Calculated properties

Q: What does MACE-MPA-0 (machine-learned potential) give for CoPt2Ni in R-3m, #166?
A: The elastic modulus C44 is 87.06 GPa, the Poisson's ratio (Hill) is 0.320, the isotropic aggregate VP is 4.780 km/s, the vt (polycrystal) is 2.462 km/s and the Debye characteristic temperature from elastic data is 343.1 K.

Task: estimate the PET-OMat-S (machine-learned potential) result for LaFe2Si in R3m, #160.
Answer: elastic modulus C44 29.51 GPa, Poisson's ratio (Hill) 0.294, isotropic aggregate VP 4.686 km/s, vt (polycrystal) 2.532 km/s and Debye characteristic temperature from elastic data 320.1 K

Task: estimate the EAM (force field) result for CoNi3Cu4 in R3m, #160.
Answer: elastic modulus C44 59.23 GPa, Poisson's ratio (Hill) 0.289, isotropic aggregate VP 5.117 km/s, vt (polycrystal) 2.789 km/s and Debye characteristic temperature from elastic data 411.9 K

Task: estimate the DFT-PBEsol result for Al2NP in R3m, #160.
Answer: elastic modulus C44 48.52 GPa, Poisson's ratio (Hill) 0.297, theoretical Vickers hardness (Hv, empirical model) 8.076 GPa, isotropic aggregate VP 8.207 km/s, vt (polycrystal) 4.411 km/s and Debye characteristic temperature from elastic data 595.3 K

Task: estimate the MACE-MPA-0 (machine-learned potential) result for Zr5Ru4Cu in P4/mmm, #123.
Answer: elastic modulus C44 45.08 GPa, Poisson's ratio (Hill) 0.347, isotropic aggregate VP 5.221 km/s, vt (polycrystal) 2.529 km/s and Debye characteristic temperature from elastic data 325.0 K

Q: What does EAM (force field) give for Ag2Cu5 in I4/mmm?
A: The elastic modulus C44 is 66.25 GPa, the Poisson's ratio (Hill) is 0.353, the isotropic aggregate VP is 4.565 km/s, the vt (polycrystal) is 2.174 km/s and the Debye characteristic temperature from elastic data is 307.0 K.

Q: What does MACE-MPA-0 (machine-learned potential) give for Mn2Fe4Pt3Ni3 in P4mm?
A: The elastic modulus C44 is 115.6 GPa and the Poisson's ratio (Hill) is 0.300.

Task: estimate the DFT-PBEsol result for LaYAgZn in F-43m, #216.
Answer: elastic modulus C44 32.41 GPa, Poisson's ratio (Hill) 0.334, isotropic aggregate VP 3.693 km/s, vt (polycrystal) 1.846 km/s and Debye characteristic temperature from elastic data 212.7 K

Task: estimate the MACE-MPA-0 (machine-learned potential) result for Ta2Ru3Al in P4/mmm, #123.
Answer: elastic modulus C44 105.1 GPa, Poisson's ratio (Hill) 0.339, isotropic aggregate VP 5.498 km/s, vt (polycrystal) 2.712 km/s and Debye characteristic temperature from elastic data 366.9 K

Q: What does DFT-PBEsol give for Cd2SnS2Se in P3m1, #156?
A: The elastic modulus C44 is 34.21 GPa, the Poisson's ratio (Hill) is 0.319, the isotropic aggregate VP is 4.252 km/s, the vt (polycrystal) is 2.192 km/s and the Debye characteristic temperature from elastic data is 261.5 K.

Q: What does EAM (force field) give for PdNi7 in P4/mmm, #123?
A: The elastic modulus C44 is 102.2 GPa and the Poisson's ratio (Hill) is 0.311.

Task: estimate the MACE-MPA-0 (machine-learned potential) result for InGa6P7 in R3, #146.
Answer: elastic modulus C44 37.14 GPa, Poisson's ratio (Hill) 0.279 and theoretical Vickers hardness (Hv, empirical model) 6.166 GPa

Q: What does PET-OMat-S (machine-learned potential) give for CaCoPdGe2 in I-4m2?
A: The elastic modulus C44 is 43.04 GPa, the Poisson's ratio (Hill) is 0.315, the isotropic aggregate VP is 4.472 km/s, the vt (polycrystal) is 2.325 km/s and the Debye characteristic temperature from elastic data is 295.9 K.

Q: What does PET-OMAD-S (machine-learned potential) give for ZrTi2Nb2N5 in I4mm?
A: The elastic modulus C44 is 103.2 GPa, the Poisson's ratio (Hill) is 0.278, the isotropic aggregate VP is 8.047 km/s, the vt (polycrystal) is 4.463 km/s and the Debye characteristic temperature from elastic data is 679.0 K.

Task: estimate the SevenNet-0 (machine-learned potential) result for RbCoBiCl6 in P312, #149.
Answer: elastic modulus C44 6.29 GPa, Poisson's ratio (Hill) 0.362, isotropic aggregate VP 2.826 km/s, vt (polycrystal) 1.312 km/s and Debye characteristic temperature from elastic data 138.5 K

Q: What does MACE-MPA-0 (machine-learned potential) give for SrNi2P2 in I4/mmm?
A: The elastic modulus C44 is 27.62 GPa, the Poisson's ratio (Hill) is 0.283, the isotropic aggregate VP is 4.134 km/s, the vt (polycrystal) is 2.275 km/s and the Debye characteristic temperature from elastic data is 293.0 K.
When SrNi2P2 (Immm) is measured, the Debye temperature is 348 K (calorimetric, specific heat).

Q: What does MACE-MPA-0 (machine-learned potential) give for Ti4VBi2 in I4/mcm, #140?
A: The elastic modulus C44 is 32.51 GPa, the Poisson's ratio (Hill) is 0.277, the isotropic aggregate VP is 4.151 km/s, the vt (polycrystal) is 2.305 km/s and the Debye characteristic temperature from elastic data is 281.7 K.

Task: estimate the PET-OMat-S (machine-learned potential) result for Sr4IrAu in P4/mmm, #123.
Answer: elastic modulus C44 8.03 GPa, Poisson's ratio (Hill) 0.305, isotropic aggregate VP 2.893 km/s, vt (polycrystal) 1.531 km/s and Debye characteristic temperature from elastic data 156.2 K

Task: estimate the PET-OMAD-S (machine-learned potential) result for TaNb2Ge2 in P4/mbm, #127.
Answer: elastic modulus C44 104.2 GPa, Poisson's ratio (Hill) 0.294, isotropic aggregate VP 5.277 km/s, vt (polycrystal) 2.851 km/s and Debye characteristic temperature from elastic data 373.8 K

Q: What does MACE-MPA-0 (machine-learned potential) give for ordered Ge3.5Si2.5C in R3m, #160?
A: The elastic modulus C44 is 35.26 GPa, the Poisson's ratio (Hill) is 0.299 and the theoretical Vickers hardness (Hv, empirical model) is 5.677 GPa.

Task: estimate the PET-OMat-S (machine-learned potential) result for NiCu2Zn3 in P-3m1, #164.
Answer: elastic modulus C44 31.31 GPa, Poisson's ratio (Hill) 0.382, isotropic aggregate VP 4.439 km/s, vt (polycrystal) 1.939 km/s and Debye characteristic temperature from elastic data 279.9 K

Q: What does DFT (r2SCAN) give for Cd2SSe in I-42d?
A: The elastic modulus C44 is 24.13 GPa, the Poisson's ratio (Hill) is 0.370, the isotropic aggregate VP is 3.893 km/s, the vt (polycrystal) is 1.770 km/s and the Debye characteristic temperature from elastic data is 197.7 K.

Q: What does MACE-MPA-0 (machine-learned potential) give for In6AlP5Sb2 in R3m, #160?
A: The elastic modulus C44 is 19.43 GPa, the Poisson's ratio (Hill) is 0.328 and the theoretical Vickers hardness (Hv, empirical model) is 3.335 GPa.

Q: What does SevenNet-0 (machine-learned potential) give for Y2Sc4Ge3O2 in I4/mmm?
A: The elastic modulus C44 is 26.94 GPa and the Poisson's ratio (Hill) is 0.334.

Q: What does EAM (force field) give for PtAuAg2 in R-3m?
A: The elastic modulus C44 is 30.09 GPa, the Poisson's ratio (Hill) is 0.377, the isotropic aggregate VP is 3.670 km/s, the vt (polycrystal) is 1.631 km/s and the Debye characteristic temperature from elastic data is 217.1 K.

Task: estimate the DFT (r2SCAN) result for chalcopyrite magnesium silicon phosphide in I-42d, #122.
Answer: elastic modulus C44 57.46 GPa, Poisson's ratio (Hill) 0.293, isotropic aggregate VP 7.580 km/s, vt (polycrystal) 4.101 km/s and Debye characteristic temperature from elastic data 495.7 K

Task: estimate the DFT-PBEsol result for NaMg2AlS4 in I-42m, #121.
Answer: elastic modulus C44 26.44 GPa, Poisson's ratio (Hill) 0.362, isotropic aggregate VP 5.516 km/s, vt (polycrystal) 2.568 km/s and Debye characteristic temperature from elastic data 305.2 K

Task: estimate the MACE-MPA-0 (machine-learned potential) result for Y2PTe in R3m, #160.
Answer: elastic modulus C44 51.82 GPa and Poisson's ratio (Hill) 0.233

Q: What does PET-OMAD-S (machine-learned potential) give for B82-Zr2Al in P63/mmc, #194?
A: The elastic modulus C44 is 48.43 GPa, the Poisson's ratio (Hill) is 0.287, the isotropic aggregate VP is 5.311 km/s, the vt (polycrystal) is 2.901 km/s and the Debye characteristic temperature from elastic data is 355.1 K.

Q: What does DFT-PBEsol give for BaVRuO6 in P312, #149 (remark: not the ground state)?
A: The elastic modulus C44 is 32.85 GPa, the largest local spin magnetic moment μ_spin is 1.514 μB, the Poisson's ratio (Hill) is 0.338, the isotropic aggregate VP is 5.427 km/s, the vt (polycrystal) is 2.682 km/s and the Debye characteristic temperature from elastic data is 370.6 K.

Q: What does DFT-PBEsol give for CdBe3Te4 in I-42m?
A: The elastic modulus C44 is 37.91 GPa, the Poisson's ratio (Hill) is 0.267, the isotropic aggregate VP is 4.176 km/s, the vt (polycrystal) is 2.355 km/s and the Debye characteristic temperature from elastic data is 267.6 K.

Q: What does rVV10 give for BiSbSeTe2 in R-3m, #166?
A: The elastic modulus C44 is 22.75 GPa and the Poisson's ratio (Hill) is 0.259.